crystal & space group & system & functional & remark & result & measured \\
\hline
Bi3InSe6 & P21/m & - & HSE06 & - & theoretical band gap 0.71 eV & Bi1.5In0.5Se3 (alloy, R-3m): band gap = 0.6 eV (film, optical) \\
(10-10) Zr3Ir2RhGa3 surface & P-62m & d_slab = 18.6 Å & r²SCAN & doubtful & density of states within about 0.2 eV of the Fermi level 0.543 states/eV per atom & - \\
BaCa3Sr4Cd8 & R3m & - & PET-OMat-S (machine-learned potential) & - & elastic constant C44 9.66 GPa; highest zone-centre vibration of the computed cell 150.6 cm⁻¹; Poisson's ratio (Hill average) 0.328; longitudinal speed of sound in a polycrystal 2.555 km/s; transverse speed of sound in a polycrystal 1.292 km/s; elastic Debye temperature 130.2 K & - \\
AgTeI & C2/m & (010) surface, 10.5 Å film & TM & doubtful: it includes the strain energy of another functional's geometry & surface energy 0.40 J/m2 & - \\
SrCa2In2Ge & Cmcm & (010) surface, 5.8 Å film & HSE06 & - & work function 2.82 eV & - \\
BiAsSe & Pnma & Sn substituting for As, 1 in 8 & r²SCAN & - & lattice constant a 8.168 Å; lattice constant b 3.919 Å; lattice constant c 10.37 Å; mean distance from the doped site to its 3 nearest neighbours 2.822 Å; change in volume per atom 0.535 % & - \\
Na4MoN2O2 & P-1 & point defect V_{Mo}^×, simulation box of 36 atoms & HSE06 & doubtful: the result may have an error that comes from the set-up or the analysis & mean outward shift of the defect site's first shell of neighbours -0.396 Å & - \\
Nb2Ni2GeSi & P4mm & - & r²SCAN & - & lattice constant a 3.586 Å; lattice constant c 6.472 Å & - \\
V2Pt3Zn & P4/mmm & - & MACE-MPA-0 (machine-learned potential) & - & bulk modulus 209 GPa & - \\
Nb2MoTe6 & C2/m & nanosheet, 2 monolayers & r2SCAN+D3(BJ) & - & density of states within about 0.2 eV of the Fermi level 0.310 states/eV per atom & - \\
Sc4Ir2In & R-3m & point defect V_{Sc}^× (10-fold site), 49-atom simulation cell, with respect to the elemental phases & r²SCAN & - & defect formation energy 2.17 eV & - \\
In3GaSe2S2 & P3m1 & neutral In vacancy (site 2 of 6), 48-atom cell & DD-r2SCANH & - & theoretical widest gap near the Fermi level 0.919 eV; theoretical gap between filled and empty levels 0.000 eV & - \\
(100) ScNbCo2Sb2 surface & Pmn21 & d_slab = 10.5 Å & PBEsol & doubtful: the gap is so narrow that the bands may be crossed or inverted & theoretical band gap 0.09 eV & - \\
manganese(II) nitride & I4/mmm & - & BEEF-vdW & not the ground state & density of states within about 0.4 eV of the Fermi level 0.708 states/eV per atom; spin polarisation near the Fermi level -26.41 %; largest spin moment on one atom 2.763 μB & ordered moment = 3.4 μB (for Mn, 11 K, neutron powder diffraction) \\
MgHg2Zn2S5 & R3m & point defect O_{i}^×, 30-atom simulation cell, with respect to the elemental phases & HSE06 & - & defect formation energy -0.45 eV & - \\
Ta5GaB2 & Fmmm & point defect Ga_{Ta}^× (14-fold site), simulation box of 32 atoms & PBEsol & - & density of states within about 0.4 eV of the Fermi level 0.398 states/eV per atom & - \\
(11-20) Hg2ZnTe3 surface & P3m1 & d_slab = 9.0 Å & PBEsol & - & theoretical band gap 0.91 eV & - \\
LiPb5Cd2Te8 & P1 & two widely spaced dopants & PET-MAD-S 1.6 (machine-learned potential) & - & interaction energy of the pair (negative for attraction) 0.160 eV & - \\
Pd8Ga6SnGe & R3 & - & r²SCAN & - & volume 15.3 Å³/atom & - \\
2H-WS2 & P63/mmc & sheet, 4 layers & r2SCAN+rVV10 & - & hole mass (harmonic mean over directions) 0.671 m_e & - \\
In6P4SbAs & C222 & - & r2SCAN+rVV10 & doubtful: it includes the strain energy of another functional's geometry & energy of formation -0.30 eV/atom & - \\
MgIr2In & Fm-3m & point defect Cd_{Mg}, 1 out of 8 & r²SCAN & - & density of states within about 0.4 eV of the Fermi level 0.313 states/eV per atom & - \\
HfZrMoN3 & P-6m2 & point defect V_{Mo}^×, 48-atom simulation cell, with respect to the elemental phases & r²SCAN & - & defect formation energy 0.15 eV & - \\
NaBa2RuO6 & - & slab model of the (110) surface, film thickness ~12 Å & r²SCAN & - & net moment 0.10 μB/atom & - \\